Computed values

Compound	Space group	Case	Theory	Result	measured
LiAlS2	P3m1, #156	-	HSE12	computed minimum vertical band gap 4.691 eV	-
TaAl2	Cmmm, #65	-	HSE06 hybrid DFT	lowest optical phonon frequency at Γ (imaginary shown as negative) 129.9 1/cm	-
CdZn2SSe2	Cm, #8	-	PET-OMAD-S (machine-learned potential)	Hill-averaged shear modulus G_H 24.10 GPa; polycrystalline Young's modulus (Hill) 63.96 GPa; isotropic Poisson ratio (VRH) 0.327; polycrystalline longitudinal sound velocity 4.239 km/s; transverse elastic wave velocity in the polycrystal 2.149 km/s; Debye temperature derived from elastic moduli 252.2 K	-
Pt3Ni2Au	P4/mmm, #123	pressure: 7.5 GPa	DFT (PBEsol)	density of states N(E) averaged over approximately E_F ± 0.2 eV 1.255 states/eV per atom; spin polarization ratio near the Fermi energy -33.60 %; largest single-site spin moment (m_max) 0.672 Bohr magnetons	-
AuZn2Ga	P4/mmm, #123	-	r2SCAN+SOC	density of states N(E) averaged over approximately E_F ± 0.2 eV 0.269 states/eV per atom	-
Ti2GeO	R-3m, #166	-	DFT (PBEsol)	enthalpy of formation -1.47 eV per atom	-
SnO2	Ima2, #46	-	N12	V/N 27.6 Å³ per atom	SnO2 (P42/mnm): volume = 11.91 Å³/atom (diffraction)
Tl3VSe4	I-43m, #217	-	r2SCAN meta-GGA	a 7.825 Å; ρ 6.793 g/cm³; mean nearest-neighbour distance 2.624 Å; shortest V–neighbor distance in the first coordination shell 2.282 Å; longest V–X distance (X = first-shell neighbor) 2.282 Å	-
NaCa2SbO	P4/mmm, #123	-	r2SCAN+D3(BJ)	harmonic mean of the directional hole effective masses 0.185 m_e	-
In6P3SbAs2	C2/m, #12	-	PET-OMat-S (machine-learned potential)	Hill-averaged shear modulus G_H 23.79 GPa; polycrystalline Young's modulus (Hill) 62.73 GPa; ω_max(Γ) of the simulation cell 230.6 1/cm; isotropic Poisson ratio (VRH) 0.319; polycrystalline longitudinal sound velocity 3.787 km/s; transverse elastic wave velocity in the polycrystal 1.954 km/s	-
LuAl	Pm-3m, #221	-	HSE06 hybrid DFT	density of states N(E) averaged over approximately E_F ± 0.2 eV 0.341 states/eV per atom; average Fermi velocity 8.050 10⁵ m/s; Hill-averaged shear modulus G_H 41.97 GPa; polycrystalline Young's modulus (Hill) 104.2 GPa; elastic stiffness c11 88.22 GPa; elastic stiffness c12 56.81 GPa	-
Co3NiAl8	Pm-3m	-	HSE06 hybrid DFT	V/N 14.7 Å³ per atom	-
Pb2SiC3	P3m1, #156	-	MS-PBEl	computed band gap 0.00 eV	-
TaNi3	P63/mmc, #194	-	SevenNet-0 (machine-learned potential)	V/N 12.3 Å³ per atom	TaNi3 (Pmmn): volume = 12.34 Å³/atom (diffraction)
Sr4OSe3	P4/mmm	-	r2SCAN meta-GGA	harmonic mean of the directional hole effective masses 0.539 m_e	-
YSc2InN4	Pmm2, #25	-	optPBE-vdW	enthalpy of formation -1.42 eV per atom	-